First-principles data

crystal  space group  system  functional  remark  calculated bandgap [eV]  observed
BaCu2Se2  I4/mmm  -  PBEsol  -  0.2  BaCu2Se2 (Pnma): band gap = 1.8 eV (powder, 295 K, diffuse reflectance)
H2Pb  P4_2/mnm  -  PBE  -  0.0  -
zinc blende CdSe  F-43m  -2.4% strain along [001], no Poisson relaxation  HSE06@PBE  -  1.4  unstrained CdSe (sphalerite, F-43m): band gap = 1.7 eV (300 K, direct)
ordered ZnS0.5Te0.5  P-4m2  -  HSE06  -  1.9  ZnS0.5Te0.5 (alloy): band gap = 2.36 eV
LuS4V  I4_1/amd  -  PBEsol  -  0.5  -
ordered Ga0.5Sc0.5N  P3m1  fixed GaAlN2 cell  HSEsol  -  4.5  -
AlGa2N3  P-3m1  fixed Sc2AlN3 cell  GW (G₀W₀@PBE)  -  1.6  AlGa2N3 (alloy, P63mc): band gap = 4.09 eV (film, photoluminescence peak)
YNiSb  F-43m  -  PBE0  -  1.2  -
hieratite (F6K2Si)  -  -  GW (G₀W₀@PBE)  -  12.0  optical gap = 9.6 eV (powder, 7.3 K, exciton peak in synchrotron VUV luminescence excitation spectrum)
hexagonal LiO  -  biaxially strained by +3% in the (11-20) plane  GW (G₀W₀@PBE)  -  5.1  unstrained LiO (P63/mmc): optical gap = 3.0 eV (powder, 295 K, UV/Vis diffuse reflectance)
AsB2Sb  R3m  [0001] axis strained uniaxially by +1.5%  LDA  -  0.7  -
wurtzite ZnS  P63mc  -3% uniaxial strain along [0001], other dimensions held  r²SCAN  -  3.0  unstrained ZnS (2H, P63mc): band gap = 3.91 eV (2 K, gap at Gamma)
ordered Sn0.5Ge0.5O2  Cmmm  -  r²SCAN  -  1.7  -
ZnO  F-43m  -3% biaxial strain in the (111) plane, other dimensions held  HSE06@PBE  -  2.6  unstrained ZnO (zinc blende, F-43m): band gap = 3.27 eV
B2TaTi  P4/mmm  fixed TiTaC2 cell  PBE  -  0.0  -
Ga6Y  Pm-3m  -  TPSS  -  0.0  -
ordered In0.5Ga0.5N  R3m  [0001] axis strained uniaxially by +1%  GW (G₀W₀@PBE)  -  0.8  In0.5Ga0.5N (alloy, wurtzite, P63mc): band gap = 1.75 eV (film, 295 K, optical absorption)
cubic KO3Ta  -  at 6 GPa  TASK  -  3.2  KO3Ta (Pm-3m): band gap = 3.6 eV (n-type)
Mg2Si  Fm-3m  -  HSEsol  -  0.5  band gap = 0.77 eV (cubic)
α-GeTe  R3m  at 4.5 GPa  GW (G₀W₀@PBEsol)  doubtful: the gap is so narrow that the bands may be crossed or inverted  0.1  GeTe (R3m) at ambient pressure: optical gap = 0.5 eV
rock salt FLi  -  at 6 GPa  LDA  -  9.7  FLi (NaCl structure, Fm-3m) at ambient pressure: band gap = 13.6 eV
rock salt BrLi  -  -  LDA  -  4.9  band gap = 7.6 eV (NaCl structure)
w-BN  P63mc  +1.5% shear strain between [11-20] and [0001]  SCAN  -  5.7  unstrained BN (hexagonal, P63/mmc): band gap = 6.5 eV (approximate)
ordered Ge0.5Si0.5C  R3m  -  GFN1-xTB (tight binding)  -  0.7  -